Calculated properties

Compound  Symmetry  System  Functional  Remark  Result  measured
Sb4Se3Te3  C2/m  +4.5% shear strain between [010] and [100]  rev-vdW-DF2  -  average nearest-neighbor distance 2.907 angstrom; shortest Sb–neighbor distance in the first coordination shell 2.820 angstrom; maximum first-shell Sb–neighbour separation r_max 3.162 angstrom  -
ordered Ga0.5Al0.5P  P3m1, trigonal  -  PET-OMat-S (machine-learned potential)  -  volume per atom 20.9 A^3/atom  -
CHf3N3V  Amm2, orthorhombic  -  MACE-MPA-0 (machine-learned potential)  -  K0 251 GPa  -
O6SnSr2Zr  I4/m, tetragonal  -  GGA-PBE  -  lattice parameter a 5.790 angstrom; lattice parameter c 8.339 angstrom; theoretical density 5.715 g cm⁻³; average nearest-neighbor distance 2.195 angstrom  -
corundum-type gallium oxide  -  +2.4% biaxial strain in the (0001) plane, other dimensions held  GGA-PBEsol  without LO-TO splitting  ω_max(Γ) 622 1/cm  Ga2O3 (corundum, R-3c): highest zone-centre phonon = 686.7 cm⁻¹ (film, Raman scattering)
rock-salt barium sulfide  Fm-3m, cubic  +0.5% biaxial strain in the (001) plane  GW (G₀W₀@LDA)  -  computed band gap Eg 3.58 eV  unstrained BaS (NaCl type, Fm-3m): band gap = 3.81 eV (single crystal, 2 K, indirect, X conduction band to Gamma valence band)
Ge3PdPt5  Amm2, orthorhombic  -  GGA-PBEsol  -  average DOS within approximately ±0.2 eV of the Fermi level 0.231 states/eV per atom  -
Fe4Ni3Pt  C2/m, monoclinic  +1% biaxial strain in the (001) plane  PET-OMat-S (machine-learned potential)  -  volume per atom 12.1 A^3/atom  -
Co8Ta3Ti  P3m1, trigonal  +1.5% uniaxial strain along [0001], other dimensions held  LDA  -  average DOS within approximately ±0.4 eV of the Fermi level 1.413 states/eV per atom; strain energy Es 3.581 meV per atom; uniaxial stress σ (positive in tension) 6.729 GPa  -
Al4AsGa4P7  P3m1, trigonal  -1% uniaxial strain along [0001]  PBE0@PBE  -  computed band gap Eg 2.58 eV  -
Ag3F8H4Li  R-3m, rhombohedral  at 6 GPa  PBE0@PBE  -  computed band gap Eg 4.61 eV  -
BST50  P4/mmm, tetragonal  -  GGA-PBE  -  formation energy from the elements -3.14 eV atom⁻¹  -
Tl2SnPbI6  P4/m  -  GGA-PBEsol  -  hole effective mass mh* harmonically averaged over directions 0.172 m_e  -
Al4N5Y  R-3m, rhombohedral  +2% biaxial strain in the (10-10) plane  GGA-PBE  -  volume per atom 9.9 A^3/atom  -
Fe6Ge4Li  R-3m, rhombohedral  +1.5% biaxial strain in the (0001) plane, other dimensions held  GGA-PBEsol  -  magnetization M 0.94 μB per atom  -
MgS2SeZn2  P3m1, trigonal  -  LAK  -  hole effective mass mh* harmonically averaged over directions 0.443 m_e  -